Calculated properties

Formula & Space group & System & Functional & Remark & Result & measured \\
\hline
Al5Rh4Ti & P4/mmm & - & WC & - & theoretical Eg 0.00 eV & - \\
Mo5Ta3 & Imm2 & -1% biaxial strain in the (100) plane & r²SCAN & - & density of states N(E) averaged over approximately EF ± 0.2 eV 0.466 states/eV per atom; elastic strain energy 5.348 meV atom⁻¹; average in-plane stress (tensile positive) -5.146 GPa & - \\
GaB3N3P & Amm2 & - & vdW-DF3-opt2 & - & formation energy -0.43 eV/atom & - \\
Zn7Mn & R-3m & - & SevenNet-0 (machine-learned potential) & - & polycrystalline shear modulus in the Voigt-Reuss-Hill approximation 5.86 GPa; E_VRH 17.04 GPa; c11 69.90 GPa; c12 56.93 GPa; c13 59.44 GPa; c33 66.15 GPa & - \\
K2NiF4-type calcium orthogermanate & - & -0.75% biaxial strain in the (100) plane & CHGNet 0.3.0 (machine-learned potential) & - & average volume per atom 12.0 A^3/atom & unstrained Ca2GeO4 (Pnma): volume 14.46 Å³/atom (295 K, diffraction) \\
Ni2Y2CGe2 & C2/m & at 12 GPa & r²SCAN & - & average volume per atom 14.9 A^3/atom & - \\
HgMn3S4 & Pmm2 & - & SCAN & not the ground state & net spin moment 1.88 Bohr magnetons per atom & - \\
Sr2Sc2O5 & P4/mmm & -0.75% biaxial strain in the (100) plane & r²SCAN & - & average volume per atom 14.3 A^3/atom & - \\
Sn3Au3AgIn2 & P3m1 & +2.25% shear strain between [11-20] and [0001] & GGA-PBEsol & - & elastic strain energy 0.278 meV atom⁻¹; shear stress component 0.250 GPa & - \\
Ga2CaSb & P4/mmm & - & r²SCAN & doubtful: the k-mesh, or the interpolation on it, may be too coarse & avg. NN distance rNN 3.175 Å; unit cell dimension a 4.491 Å; unit-cell edge length c 4.553 Å & - \\
tetragonal CHN & - & at 1 GPa & HSE06+D3 & - & unit cell dimension a 4.187 Å; unit-cell edge length c 4.218 Å; calculated density 1.214 g/cm3; avg. NN distance rNN 1.105 Å; minimum first-shell coordination distance d_min of H 1.083 Å; longest H–neighbour distance in the first coordination sphere 1.083 Å & CHN (phase I (tetragonal, high-temperature), I4mm) at ambient pressure: a = 4.63, c = 4.34 Å (diffraction) \\
Al4InP4Sb & R3m & +3% biaxial strain in the (0001) plane, other dimensions held & SCAN & - & conduction-band effective mass 0.38 m₀ & - \\